Computed values

* Cs2AuInCl6 [Pmn21, #31]: DFT-PBE volume 33.5 Å³/atom
* TaCo15Al4 [P4/mmm, #123]: DFT-PBE lattice constant a 3.851 Å, lattice constant c 15.57 Å
* Cd5HgTe6 [C2/m, #12]: PET-MAD-S 1.6 (machine-learned potential) (remark: without LO-TO splitting) highest zone-center phonon frequency 180 cm-1
* B2 MgAg: DFT-PBEsol density of states within about 0.2 eV of the Fermi level 0.285 states/eV per atom, mean Fermi velocity 12.87 10⁵ m/s, melting point 1102 K; vs experimental value: melting point 840 °C (body-centred cubic)
* fluorite CaF2, (111) plane strained biaxially by +1%, remaining dimensions unchanged: AM05 mean electron effective mass 0.55 m_e
* ScAlO3, 2D sheet: DFT-PBEsol calculated band gap 2.26 eV
* Pd3Au5 [P4mm, #99]: EAM (force field) (remark: without LO-TO splitting) highest zone-center phonon frequency 175 cm-1
* RbNbF3 [Pm-3m], at 12 GPa: PET-MAD-S 1.6 (machine-learned potential) volume 14.1 Å³/atom
* Be3CS [P3m1, #156], biaxially strained by -3.6% in the (0001) plane: HSE06@PBE calculated band gap 1.98 eV
* Ni2RhCo [Fm-3m, #225]: SevenNet-0 (machine-learned potential) volume 11.8 Å³/atom
* MgZnSiO4 [I212121, #24], under uniaxial strain of +1.5% in the [010] direction, other dimensions fixed: DFT-PBE calculated smallest direct gap 3.557 eV
* ZnLa2O4 [I4/mmm]: MACE-MPA-0+D3(BJ) (machine-learned potential) lowest optical phonon at the zone centre (negative if imaginary) 35.52 cm⁻¹
* 4H-ZnS [P63mc, #186]: revTPSS calculated band gap 2.19 eV; vs experimental value: band gap 3.85 eV (4H)
* CrSi2-type VGe2: DFT-PBE volume 14.8 Å³/atom
* rock-salt CsBr [Fm-3m]: PBEsol+D3(BJ) calculated smallest direct gap 4.628 eV; vs experimental value: CsBr (CsCl type, Pm-3m): band gap 7.3 eV (mostly low-temperature values)
* In2SeS [P-6m2, #187], biaxially strained by +1% in the (0001) plane: r²SCAN+D3(BJ) strain normal to the (0001) plane -0.692 %
* LaHfNO2 [I212121, #24]: SevenNet-l3i5+D3(BJ) (machine-learned potential) volume 13.8 Å³/atom
* TiTaAl6 [Cmmm, #65]: DFT-r2SCAN density of states within about 0.2 eV of the Fermi level 0.265 states/eV per atom
* BiSc2InN4 [P4/mmm]: DFT-PBE formation energy -0.51 eV/atom
* AgFeC2O6 [R-3, #148], -1% [0001] uniaxial strain: PET-OMat-S (machine-learned potential) (remark: not the ground state) volume 11.3 Å³/atom
* NaZnO4 [P2/m, #10], +0.75% [010] uniaxial strain: PET-OMat-S (machine-learned potential) volume 11.4 Å³/atom
* Gd2O2S [P-3m1, #164], with the lattice vectors of Lu2O2S: DFT-PBEsol mean distance to the nearest neighbour 2.323 Å, mean distance from the Gd site to its 4 nearest neighbours 2.227 Å
* HgGe2Br6 [P-3m1, #164]: vdW-DF mean electron effective mass 0.65 m_e
* LaScO3 [P3m1, #156], at 16 GPa: mBJ calculated band gap 4.82 eV; vs experimental value: LaScO3 (Pnma) at ambient pressure: band gap 6.0 eV (onset of optical conductivity)
* PtSi5C5Sn [P3m1, #156]: DFT-PBEsol density of states within about 0.4 eV of the Fermi level 0.121 states/eV per atom
* NaYAsBr [P4/mmm, #123], biaxially strained by -3% in the (001) plane: DFT (LDA) (remark: doubtful) density of states within about 0.2 eV of the Fermi level 0.039 states/eV per atom
* GeSiC2 [P-4m2, #115]: DFT-PBE lattice constant a 3.177 Å, lattice constant c 4.486 Å, density 4.574 g/cm³, mean distance to the nearest neighbour 1.927 Å
* rutile WO2: DFT-PBEsol (remark: without LO-TO splitting) highest zone-center phonon frequency 743 cm-1
* WSi2 [P6/mmm, #191]: DFT-PBEsol (remark: doubtful: it includes the strain energy of another functional's geometry) formation energy 0.25 eV/atom; vs experimental value: WSi2 (I4/mmm): formation enthalpy -22.168 kcal/mol, or -0.32043 eV/atom (298 K)
* Mo2W2Se7Te [P3m1, #156]: PBE+D3(BJ) mean electron effective mass 0.60 m_e
* Zr2TiN3 [P2/m]: PW91 density of states within about 0.4 eV of the Fermi level 0.386 states/eV per atom
* KLaTi2O6 [Amm2, #38]: DFT-PBE calculated smallest direct gap 2.119 eV